First-principles data

compound, space group, case, theory, remark, result, expt.
TiAs2O6H2, "P-3, trigonal", -, LDA, -, directional harmonic mean hole mass ⟨1/mh*⟩⁻¹ 0.988 mₑ, -
YCs2BiSeS3, "Pm, monoclinic", -, r2SCAN+rVV10, -, formation energy -1.58 eV atom⁻¹, -
MnCo2Ge, "Fm-3m, cubic", at 5 GPa, HISS, -, calculated band gap 0.00 eV, "MnCo2Ge (L21 Heusler, Fm-3m) at ambient pressure: band gap = 0 eV (metallic, no gap)"
Be2GeTiP4, "I-4, tetragonal", -, LAK, doubtful: it includes the strain energy of another functional's geometry, formation energy -0.35 eV atom⁻¹, -
Sr2MnPbTe4, "P2/m, monoclinic", -, PBEsol, -, electron band mass 0.59 mₑ, -
ScCu4In, F-43m, +2.4% uniaxial strain along [001], r2SCAN+rVV10, -, average DOS within approximately ±0.2 eV of the Fermi level 0.097 states/eV per atom; energy difference ΔE with respect to the unstrained lattice 3.781 meV atom⁻¹; stress along the uniaxial loading direction (positive for tension) 3.552 GPa, -
BaIn2PbCl6, R3, -, PBEsol, -, formation energy -1.42 eV atom⁻¹, -
diyttrium trisulfide, "Fddd, orthorhombic", -, r²SCAN, -, wavenumber of the lowest-lying optical phonon at the Brillouin zone centre (negative if imaginary) 53.21 1/cm, -